Al3PAsSb (space group Cm) by PBEsol → calculated largest gap near EF 0.766 eV, calculated HOMO-LUMO gap 0.766 eV
ordered Mg0.25Cd0.5Zn0.25S (space group Pm) by HSE06@PBE → calculated largest gap near EF 2.669 eV, calculated HOMO-LUMO gap 2.669 eV
barium zirconate (BaZrO3) (space group Cmmm), oxygen-site nitrogen (site 2 of 2), 8.33% N doping, +0.8% biaxial strain in the (110) plane by HSE06@PBE → calculated largest gap near EF 2.131 eV, calculated HOMO-LUMO gap 1.404 eV, M_tot per cell 1 μ_B, largest local spin magnetic moment μ_spin 0.243 μ_B; vs measured: undoped BaZrO3 (perovskite, Pm-3m): band gap = 5.0 eV (powder, optical spectroscopy)
sillimanite (Al2SiO5), neutral missing oxygen atom (next to 3 Al), 32-atom supercell by HSE06@PBE → calculated largest gap near EF 4.384 eV, calculated HOMO-LUMO gap 4.384 eV; vs measured: undoped Al2SiO5 (Pnma): band gap = 9.1 eV (single crystal, XPS valence edge plus core-level electron energy loss onset)
ordered H2Cd0.5Zn0.5O2 (space group P2/m), neutral missing oxygen atom (1-fold site), 30-atom supercell by HSE06+D3(BJ) → calculated largest gap near EF 4.222 eV, calculated HOMO-LUMO gap 4.222 eV
Ge2 N4 Si1 (space group Imma), neutral missing germanium atom (4-fold site), 28-atom supercell by PBEsol → calculated largest gap near EF 1.797 eV, calculated HOMO-LUMO gap 0.000 eV
spinel cadmium indate, neutral cadmium interstitial, 28-atom supercell by PBE+D3 → calculated largest gap near EF 0.401 eV, calculated HOMO-LUMO gap 0.000 eV
H2Mg2SiO5 (space group Cm) by PBEsol → calculated largest gap near EF 4.322 eV, calculated HOMO-LUMO gap 4.322 eV
zinc-blende silicon carbide, silicon-site antimony, 1 out of 27 by PBEsol → calculated largest gap near EF 1.232 eV, calculated HOMO-LUMO gap 0.000 eV; vs measured: undoped SiC (3C, F-43m): band gap = 2.36 eV (approximate)
La2CrAlO6 (space group R-3) by WC → calculated largest gap near EF 1.704 eV, calculated HOMO-LUMO gap 1.704 eV
Suzuki-type Li6MgCl8 (space group Fm-3m), neutral Cl vacancy (5-fold site), 30-atom cell by PW91 → calculated largest gap near EF 3.462 eV, calculated HOMO-LUMO gap 0.583 eV
ordered GaTe0.75Se0.25 (space group P-3m1), tellurium-site phosphorus (site 3 of 3), 1 out of 18 by r²SCAN+D3(BJ) → calculated largest gap near EF 0.458 eV, calculated HOMO-LUMO gap 0.000 eV
ordered Ga0.5Al0.5As (space group P3m1) by r2SCAN → calculated largest gap near EF 1.291 eV, calculated HOMO-LUMO gap 1.291 eV
Al3 As4 Ga3 P2 (space group P3m1) by PBEsol → calculated largest gap near EF 0.965 eV, calculated HOMO-LUMO gap 0.965 eV
aluminum arsenide (AlAs) (space group Imm2), neutral arsenic on the aluminum site, 32-atom simulation cell, -1.6% equibiaxial strain parallel to (110) by HSE06@PBE → calculated largest gap near EF 0.622 eV, calculated HOMO-LUMO gap 0.604 eV; vs measured: undoped AlAs (zincblende, F-43m): band gap = 2.15 eV (300 K, indirect, excitonic gap, photoluminescence)
Li2 Nb1 O6 Sb1 (space group R-3), neutral niobium on the antimony site, 40-atom supercell by HSE06 → calculated largest gap near EF 4.172 eV, calculated HOMO-LUMO gap 4.172 eV
calcium fluoride (CaF2) (space group Pnma) by r2SCAN → calculated largest gap near EF 8.727 eV, calculated HOMO-LUMO gap 8.727 eV; vs measured: CaF2 (Fm-3m): band gap = 12.0 eV (298 K)
Mo1 Se1 Te1 (space group P3m1) by r²SCANh → calculated largest gap near EF 0.714 eV, calculated HOMO-LUMO gap 0.714 eV
α-HFeO2 by PBEsol → calculated largest gap near EF 0.352 eV, calculated HOMO-LUMO gap 0.352 eV
MgZn2O3 (space group P3m1), neutral O vacancy (site 5 of 6), 36-atom cell by PBE → calculated largest gap near EF 0.913 eV, calculated HOMO-LUMO gap 0.913 eV; vs measured: MgZn2O3 (alloy, P63mc): band gap = 3.99 eV (film, optical transmission)
YSeH (space group P-6m2), N substituting for Se, 1 in 8 by HSE06 → calculated largest gap near EF 1.524 eV, calculated HOMO-LUMO gap 0.410 eV, M_tot per cell 0.999 μ_B, largest local spin magnetic moment μ_spin 0.570 μ_B
In2GaAlP4 (space group P-42m), neutral O interstitial, 32-atom cell by PW91 → calculated largest gap near EF 1.190 eV, calculated HOMO-LUMO gap 1.190 eV; vs measured: undoped Al0.25Ga0.25In0.5P (alloy, F-43m): band gap = 2.25 eV (disordered alloy, at direct-indirect crossover composition)
spinel CoCr2O4 (space group Fd-3m), neutral Co vacancy, 28-atom cell by revTPSS → calculated largest gap near EF 0.817 eV, calculated HOMO-LUMO gap 0.000 eV; vs measured: undoped CoCr2O4 (Fd-3m): band gap = 2.5 eV (single crystal, 10 K, optical conductivity onset from reflectivity)
ordered TiPtGe0.5Si0.5 (space group R3m) by HSE06 → calculated largest gap near EF 1.673 eV, calculated HOMO-LUMO gap 1.673 eV
ordered Ga0.5Al0.5N (space group P3m1), aluminum-site zinc, x_Zn = 11.1% by r²SCANh → calculated largest gap near EF 3.667 eV, calculated HOMO-LUMO gap 0.000 eV
ordered Si0.5Ge0.5 (space group Cm), germanium-site bismuth (next to 1 Ge and 3 Si), -1% (10-10) biaxial strain ({211} of the parent cubic lattice), 1 out of 27 replaced by PBE → calculated largest gap near EF 0.306 eV, calculated HOMO-LUMO gap 0.000 eV; vs measured: Si0.5Ge0.5 (alloy, amorphous): optical gap = 1.43 eV (film, hydrogenated a-Si,Ge:H, about 50 at.% Ge, magnetron sputtered, Tauc plot)
ordered Ba0.5Sr0.5Cd2P2 (space group P-1), phosphorus-site germanium (site 1 of 2), 1 out of 12 by r2SCAN → calculated largest gap near EF 0.884 eV, calculated HOMO-LUMO gap 0.000 eV
AlN, Si substituting for Al in a sheet, 1 in 16 by LDA (remark: doubtful: the moment doesn't fit the electron count, so bands are partly filled on this k-mesh) → calculated largest gap near EF 2.923 eV, calculated HOMO-LUMO gap 0.000 eV
Ga2AlN3 (gallium aluminum nitride) (space group Immm) by r²SCAN+D3(BJ) → calculated largest gap near EF 1.922 eV, calculated HOMO-LUMO gap 1.922 eV; vs measured: Ga2AlN3 (alloy, P63mc): band gap = 4.09 eV (film, photoluminescence peak)
ordered GeS0.25Se0.625Te0.125 (space group Pm), selenium-site phosphorus (site 5 of 5), x_P = 10% by SCAN → calculated largest gap near EF 0.429 eV, calculated HOMO-LUMO gap 0.000 eV
cadmium iodide (CdI2), iodine-site sulfur in a sheet, 4.17% S-doped, at an in-plane biaxial strain of +1% by HSE06 → calculated largest gap near EF 2.340 eV, calculated HOMO-LUMO gap 1.180 eV, M_tot per cell 1 μ_B, largest local spin magnetic moment μ_spin 0.476 μ_B
ordered Mg0.5Zn0.5O (space group R-3m), oxygen-site nitrogen, +2.4% (0001) biaxial strain ({111} of the parent cubic lattice), 1 out of 14 replaced by HSEsol → calculated largest gap near EF 2.012 eV, calculated HOMO-LUMO gap 1.598 eV, M_tot per cell 1 μ_B, largest local spin magnetic moment μ_spin 0.488 μ_B; vs measured: Mg0.5Zn0.5O (alloy, P63mc): band gap = 4.5 eV (film)